Computed values

* SnSi$_{3}$ (#160), B$_\text{Si}$ defect (site 2 of 6), 1 out of 24: GGA-PBEsol unit cell dimension a 3.978 Å, c-axis lattice parameter 39.66 Å, mean distance between the dopant and its 4 nearest neighbours 2.202 Å, relative change in mean atomic volume -2.838 %
* Mo$_{4}$S$_{3}$Se$_{3}$Te$_{2}$ (#6): r2SCAN+D3(BJ) unit cell dimension a 5.724 Å, lattice parameter b 3.305 Å, c-axis lattice parameter 13.00 Å
* InSc$_{2}$YN$_{4}$ (#123), C$_\text{N}$ defect (next to 2 In and 4 Sc), 1 out of 16: GGA-PBEsol unit cell dimension a 4.645 Å, c-axis lattice parameter 4.629 Å, mean distance between the dopant and its 6 nearest neighbours 2.318 Å, relative change in mean atomic volume 0.567 %
* 2H-MoSSe (#186): r2SCAN+D3(BJ) unit cell dimension a 3.234 Å, c-axis lattice parameter 12.65 Å
* Ti2CuAl (P4/mmm), Pb substituting for Al, 25% Pb: GGA-PBEsol unit cell dimension a 2.818 Å, c-axis lattice parameter 15.36 Å, mean distance between the dopant and its 12 nearest neighbours 2.911 Å, relative change in mean atomic volume 3.424 %
* SnMn$_{3}$N (#166), C$_\text{N}$ defect, 1 out of 6: GGA-PBE unit cell dimension a 5.535 Å, c-axis lattice parameter 7.076 Å, mean distance between the dopant and its 6 nearest neighbours 1.997 Å, relative change in mean atomic volume -0.660 %
* MgCaF$_{4}$ (#123), Bi$_\text{Ca}$ defect, 1 out of 4: GGA-PBE unit cell dimension a 3.712 Å, c-axis lattice parameter 5.519 Å, mean distance between the dopant and its 8 nearest neighbours 2.492 Å, relative change in mean atomic volume 4.098 %
* W3MoS8 (Pmm2): rev-vdW-DF2 unit cell dimension a 3.169 Å, lattice parameter b 12.38 Å, c-axis lattice parameter 5.491 Å
* NbSSe (P-6m2), Te substituting for Se, 1 in 8: PBE+D3(BJ) unit cell dimension a 3.365 Å, c-axis lattice parameter 12.34 Å, mean distance between the dopant and its 3 nearest neighbours 2.785 Å, relative change in mean atomic volume 1.265 %
* Sn$_{2}$AuPd$_{2}$Ag (#164), Zn$_\text{Au}$ defect, 1 out of 6: GGA-PBEsol unit cell dimension a 4.645 Å, c-axis lattice parameter 5.646 Å, mean distance between the dopant and its 14 nearest neighbours 2.951 Å, relative change in mean atomic volume -0.202 %
* Al$_{3}$Ga$_{2}$As$_{4}$Sb (#8), Zn$_\text{Ga}$ defect (site 1 of 2), 1 out of 6: GGA-PBE unit cell dimension a 7.124 Å, lattice parameter b 4.114 Å, c-axis lattice parameter 17.13 Å, mean distance between the dopant and its 4 nearest neighbours 2.488 Å, relative change in mean atomic volume -0.423 %
* NiRuSi$_{2}$ (#4): GGA-PBEsol unit cell dimension a 4.556 Å, lattice parameter b 4.599 Å, c-axis lattice parameter 4.558 Å, crystal density 7.509 g cm⁻³, nearest-neighbor distance averaged over all atoms 2.367 Å, lattice parameter β (conventional cell) 90.01 deg
* TaSiC2 (P3m1), Sb substituting for Si (site 3 of 3), 1 in 9: DFT-LDA unit cell dimension a 3.205 Å, c-axis lattice parameter 16.49 Å, mean distance between the dopant and its 4 nearest neighbours 2.120 Å, relative change in mean atomic volume 2.064 %
* Fe$_{2}$KAs$_{2}$ (#139): GGA-PBEsol unit cell dimension a 3.689 Å, c-axis lattice parameter 13.86 Å, crystal density 5.293 g cm⁻³, nearest-neighbor distance averaged over all atoms 2.513 Å, shortest interatomic contact 2.308 Å; vs experiment: a = 3.825, c = 13.785 Å (1.7 K, neutron powder diffraction)
* Heusler InCu$_{2}$Sc (#225), Pt$_\text{Cu}$ defect, 1 out of 16: GGA-PBEsol unit cell dimension a 6.334 Å, mean distance between the dopant and its 8 nearest neighbours 2.770 Å, relative change in mean atomic volume 0.802 %
* B2 ZnLa, Sr$_\text{La}$ defect, 1 out of 16: GGA-PBE unit cell dimension a 3.771 Å, mean distance between the dopant and its 8 nearest neighbours 3.314 Å, relative change in mean atomic volume 0.614 %
* K4ZnP2 (R-3m), Eu replacing K (10-fold site), 1/16 substitution: GGA-PBEsol unit cell dimension a 5.566 Å, c-axis lattice parameter 25.54 Å, mean distance between the dopant and its 10 nearest neighbours 3.551 Å, relative change in mean atomic volume -1.826 %
* HgMg$_{2}$SeTe$_{2}$ (#119), Bi$_\text{Hg}$ defect, 1 out of 5: GGA-PBEsol unit cell dimension a 4.526 Å, c-axis lattice parameter 18.70 Å, mean distance between the dopant and its 4 nearest neighbours 3.024 Å, relative change in mean atomic volume 2.384 %
* MoSnS$_{2}$Se$_{2}$ (#156), Sc$_\text{Sn}$ defect, 1 out of 4: PBE+D3(BJ) unit cell dimension a 3.400 Å, c-axis lattice parameter 12.31 Å, mean distance between the dopant and its 6 nearest neighbours 2.590 Å, relative change in mean atomic volume -0.972 %
* IrO2 (P42/mnm), Ta substituting for Ir, 1 in 8: GGA-PBEsol unit cell dimension a 4.535 Å, c-axis lattice parameter 3.149 Å, mean distance between the dopant and its 6 nearest neighbours 1.980 Å, relative change in mean atomic volume 1.725 %
* Al$_{5}$InN$_{6}$ (#8), B$_\text{Al}$ defect (site 4 of 5), 1 out of 10: GGA-PBEsol unit cell dimension a 16.41 Å, lattice parameter b 3.132 Å, c-axis lattice parameter 5.044 Å, mean distance between the dopant and its 4 nearest neighbours 1.703 Å, relative change in mean atomic volume -3.660 %
* AlInSb$_{2}$ (#5): GGA-PBEsol unit cell dimension a 6.342 Å, lattice parameter b 6.329 Å, c-axis lattice parameter 6.345 Å, crystal density 5.025 g cm⁻³, nearest-neighbor distance averaged over all atoms 2.716 Å, average distance between Al and its 4 nearest neighbours 2.687 Å
* SiGe$_{3}$C$_{4}$ (#215), In$_\text{Si}$ defect, 1 out of 4: r2SCAN meta-GGA unit cell dimension a 4.562 Å, mean distance between the dopant and its 4 nearest neighbours 2.165 Å, relative change in mean atomic volume 3.125 %
* Li2BrCl (Imma), S substituting for Br (site 1 of 2), 1 in 8: GGA-PBEsol unit cell dimension a 7.374 Å, lattice parameter b 10.48 Å, c-axis lattice parameter 7.469 Å, mean distance between the dopant and its 6 nearest neighbours 2.607 Å, relative change in mean atomic volume -0.852 %
* CdCl$_{2}$ (cadmium chloride) (#166): PBE+D3(BJ) unit cell dimension a 3.864 Å, c-axis lattice parameter 17.56 Å, crystal density 4.021 g cm⁻³, nearest-neighbor distance averaged over all atoms 2.657 Å, avg. interlayer spacing 5.855 Å; vs experiment: a = 3.86, c = 17.5 Å (C19), density = 4.08 g/cm³
* K2GeAs2 (C2/c): GGA-PBE unit cell dimension a 9.732 Å, lattice parameter b 13.51 Å, c-axis lattice parameter 6.665 Å
* BiTaSe4 (Cm): PBE+D3(BJ) unit cell dimension a 12.43 Å, lattice parameter b 3.624 Å, c-axis lattice parameter 6.786 Å, crystal density 7.796 g cm⁻³, nearest-neighbor distance averaged over all atoms 2.627 Å, lattice parameter β (conventional cell) 100.5 deg
* GeSi$_{5}$ (#119): GGA-PBEsol unit cell dimension a 3.873 Å, c-axis lattice parameter 16.43 Å
* Ta2TiC3 (P-3m1): GGA-PBE unit cell dimension a 3.141 Å, c-axis lattice parameter 7.661 Å
* La$_{4}$Sb$_{3}$ (#220), Pb$_\text{Sb}$ defect, 1 out of 12: GGA-PBEsol unit cell dimension a 9.586 Å, mean distance between the dopant and its 8 nearest neighbours 3.350 Å, relative change in mean atomic volume 0.486 %
* Al$_{4}$InP$_{3}$As$_{2}$ (#8): GGA-PBE unit cell dimension a 13.31 Å, lattice parameter b 4.010 Å, c-axis lattice parameter 9.829 Å
* Ti2MnCo (P4/mmm): GGA-PBEsol unit cell dimension a 2.933 Å, c-axis lattice parameter 5.838 Å, crystal density 6.928 g cm⁻³, nearest-neighbor distance averaged over all atoms 2.527 Å, shortest interatomic contact 2.517 Å